Computed values

We ran HSE on rutile molybdenum dioxide (P42/mnm) (shear strain of +3.6% between the [110] and [001] directions) and found that its electronic DOS in a window of about ±0.2 eV centered on the Fermi energy is 0.075 states/eV per atom, its spin polarisation near the Fermi level is 100 %, its highest spin magnetic moment among all atomic sites is 1.356 μ_B, its E_strained − E_unstrained is 4.821 meV per atom and its τ is 3.815 GPa.

We ran rMGGAC on K2MgCdBi2 (P-4m2) (remark: doubtful) and found that its harmonic average of the effective mass of holes over crystal directions is 0.243 m_e.

When TiGaSi (Cmcm) (pressure: 12 GPa) is calculated with SCAN+rVV10, the volume is 13.7 Å³ per atom.

When Al3NPAs (P3m1) (+0.5% equibiaxial strain in (11-20)) is calculated with HSE12, the volume is 17.5 Å³ per atom.

When PtPdAgIn (Pmmm) is calculated with r²SCAN, the lowest zone-centre optic mode frequency (negative when imaginary) is 91.82 1/cm, the electron-phonon coupling parameter is 0.160 and the electron mean free path at 300 K is 23.83 nm.

We ran HSE on LaAgMg3In2 (P-4m2) and found that its theoretical band-gap energy is 0.00 eV.

We ran MACE-MPA-0 (machine-learned potential) on In5As4P (Imm2) and found that its isotropic aggregate V_S is 2.073 km/s and its Debye temperature from elastic constants is 225.0 K.

When SrCd3O4 (Pm-3m) (at the lattice parameters of Cd3HgO4) is calculated with HSE, the lowest zone-centre optic mode frequency (negative when imaginary) is 102.3 1/cm.

When Pb3CdTe4 (Pmmm) (+2% equibiaxial strain in (001)) is calculated with PET-OMAD-S (machine-learned potential), the volume is 32.6 Å³ per atom.

We ran HSE on Ti2Ru3AgAl2 (P4/mmm) and found that its volume is 14.4 Å³ per atom.

We ran HSE on TiZr2N (Immm) and found that its B_0 is 158 GPa.

We ran r²SCAN on Ca5MgSSe5 (Cm) and found that its volume is 24.7 Å³ per atom.

When CsCl-type PdCu is calculated with EAM (force field), the volume is 13.7 Å³ per atom. Experimentally, PdCu (Pm-3m) has a volume of 13.34 Å³/atom (diffraction).

When AlSbAs2 (Cm) is calculated with PET-OMAD-S (machine-learned potential), the B_0 is 63 GPa.

We ran SCAN on antifluorite potassium telluride (+3% uniaxial strain parallel to [001]) and found that its theoretical band-gap energy is 2.52 eV.

When BeHgZn3S3Te2 (Cm) is calculated with r²SCAN, the electron effective mass m* is 0.16 m_e.

When V2Nb3N5 (P-6m2) (at the lattice parameters of Ta2Nb3N5) is calculated with LDA (VWN), the electronic DOS in a window of about ±0.2 eV centered on the Fermi energy is 0.174 states/eV per atom.

When Sr2Hf2ZrO8 (C2/m) is calculated with GGA-PBEsol, the electron effective mass m* is 1.14 m_e.

We ran r²SCAN on Li3H3P2 (Pm) and found that its theoretical lowest direct bandgap is 2.216 eV.

We ran WC on Ge2C (I-4m2) (at the lattice parameters of Si2C) and found that its electronic DOS in a window of about ±0.2 eV centered on the Fermi energy is 0.105 states/eV per atom.

We ran HSE06+BSE on strontium orthostannate (Sr2SnO4) (Cmce) (-3% equibiaxial strain in (100)) and found that its refractive index at λ = 589 nm from the Bethe–Salpeter equation is 2.004.

When AlBAs2 (P-4m2) (-0.75% equibiaxial strain in (001)) is calculated with HSE, the volume is 17.8 Å³ per atom.

We ran QSGW on zinc-blende cadmium sulfide (F-43m) (+1.5% uniaxial strain parallel to [111]) and found that its theoretical band-gap energy is 2.59 eV. When unstrained CdS (zincblende, F-43m) is measured, the band gap is 2.4 eV (300 K, direct).

When B4N2AsP (Pm) is calculated with GFN1-xTB (tight binding) (remark: doubtful: the cell and its end members may not have kept one structure), the excess enthalpy over a mechanical mixture of Pmn21 B2NP and Pmn21 B2NAs is 21.50 meV per atom.

We ran HSE on Y4CS3 (I4/mmm) and found that its lowest zone-centre optic mode frequency (negative when imaginary) is 94.71 1/cm.

When TaTiWSi6 (Fmm2) is calculated with PET-MAD-S 1.6 (machine-learned potential), the volume is 13.8 Å³ per atom.

We ran r²SCAN on NbCu (P4/mmm) and found that its mass density is 8.791 g/cm³, its average nearest-neighbour interatomic distance is 2.750 Å, its unit-cell parameter a is 2.750 Å, its lattice parameter c is 3.908 Å and its mean distance d_avg of the 12 nearest atoms from the Cu site is 2.754 Å.

We ran optB88-vdW on zinc telluride (ZnTe) (shear strain of +4.5% between the [001] and [110] directions) and found that its theoretical band-gap energy is 0.81 eV. When unstrained ZnTe (cubic, F-43m) is measured, the band gap is 2.26 eV (300 K).

When iron carbodiimide (FeCN2) (R-3m) (at the lattice parameters of MnCN2) is calculated with r²SCAN, the average nearest-neighbour interatomic distance is 1.484 Å and the mean distance d_avg of the 6 nearest atoms from the Fe site is 2.236 Å.

We ran AM05 on tetragonal tungsten trioxide (P4/ncc) (uniaxial strain ∥ [110]: +3%, transverse dimensions constant) and found that its E_strained − E_unstrained is 12.63 meV per atom and its stress along the uniaxial loading direction (positive for tension) is 9.789 GPa.

When TiRuPtCu (Pmmm) is calculated with GGA-PBEsol, the theoretical band-gap energy is 0.00 eV.

We ran SevenNet-l3i5 (machine-learned potential) on Sc2NiZn (Amm2) (at the lattice parameters of Y2NiZn) and found that its lowest zone-centre optic mode frequency (negative when imaginary) is 33.43 1/cm.